Computed values

HSE06 gives the (100) facet of Al$_5$P$_2$As$_3$ [C2, #5] (17.7 Å thick layer) an ionization potential (IP) of 5.36 eV. HSE06 predicts that the (100) surface of Cd3Zn2S3Se2 [Imm2] (6.0 Å film) has an ionization potential (IP) of 6.07 eV. HSE06 predicts that the (010) facet of Zn$_3$Se$_2$Te [Cc, #9] (18.4 Å thick layer) has an ionization potential (IP) of 6.04 eV. r²SCAN gives the (10-10) facet of YScN$_2$ [R-3m, #166] (3.8 Å thick layer) an ionization potential (IP) of 3.57 eV. r²SCAN gives a neutral manganese vacancy defect (Vac$_{Mn}$) in a sheet of TiMn$_2$S$_6$ (27-atom simulation cell) an ionization potential (IP) of 5.90 eV. PBEsol gives the (100) facet of Cd$_2$HgTe$_3$ [Pmn2$_1$, #31] (4.6 Å thick layer) an ionization potential (IP) of 5.24 eV. HSE06 gives a tellurium-for-sulfur substitution (Te$_{S}$) in a sheet of InGeS$_3$ (16.7% Te doping) (remark: doubtful) an ionization potential (IP) of 6.61 eV. r2SCAN+rVV10 gives a 2D form of AgP$_2$BiSe$_6$ [R-3, #148] (N = 2 layers) an ionization potential (IP) of 5.74 eV. HSE06 predicts that the (001) facet of KAl$_2$NbO$_6$ [C2/c, #15] (11.3 Å thick layer) has an ionization potential (IP) of 6.78 eV. r2SCAN+rVV10 predicts that the (100) facet of Na$_2$TlPS$_4$ [I-42m, #121] (3.5 Å thick layer) has an ionization potential (IP) of 5.81 eV. OFR2 predicts that the (110) surface of TiO2-II [Pbcn] (7.0 Å film) has an ionization potential (IP) of 7.33 eV. In experiments on TiO2 (P42/mnm), the ionisation energy is 8 eV ((110) face). PBEsol gives the (001) facet of BaCuAs [P2$_1$3, #198] (13.2 Å thick layer) an ionization potential (IP) of 2.95 eV. LDA predicts that the (010) facet of Ca$_4$PBr$_5$ [C2/m, #12] (8.3 Å thick layer) has an ionization potential (IP) of 4.57 eV. HISS gives the (11-20) facet of In$_4$P$_2$AsSb [P3m1, #156] (6.4 Å thick layer) an ionization potential (IP) of 5.68 eV. HSE06 predicts that the (110) facet of Ga$_2$SiS [I-42d, #122] (7.8 Å thick layer) has an ionization potential (IP) of 5.55 eV. N12-SX predicts that a slab model of the (010) surface of PbS$_2$ (t ≈ 10 Å, outermost Pb atoms replaced with Sn) has an ionization potential (IP) of 4.56 eV. HSE06 predicts that the (010) surface of Mo2N3 [Cm] (12.8 Å film) has an ionization potential (IP) of 4.20 eV. PBEsol predicts that the (001) facet of GeSi$_5$ [P2$_1$/m, #11] (hydrogen-terminated film, 9.5 Å thick) has an ionization potential (IP) of 4.72 eV. PBEsol gives the (001) facet of LaSeO$_3$F [P2$_1$/m, #11] (6.7 Å thick layer) an ionization potential (IP) of 5.95 eV. r2SCAN+D3(BJ) predicts that a 2D form of H$_2$Cd$_2$O$_3$ [P-3m1, #164] (N = 2 layers) has an ionization potential (IP) of 4.00 eV. HISS gives a 2D form of W$_2$S$_3$Te (remark: doubtful) an ionization potential (IP) of 6.40 eV. HSE03 predicts that the (11-20) surface of AgInSe2 [R3m] (6.5 Å film) (remark: doubtful: this k-mesh is coarse for a metal) has an ionization potential (IP) of 5.85 eV. HISS+SOC gives the (010) facet of SrCuInSe$_3$ [P2$_1$/m, #11] (10.1 Å thick layer) an ionization potential (IP) of 6.04 eV. HSEsol gives the (001) facet of CaO$_2$ [Immm, #71] (9.1 Å thick layer) an ionization potential (IP) of 4.91 eV.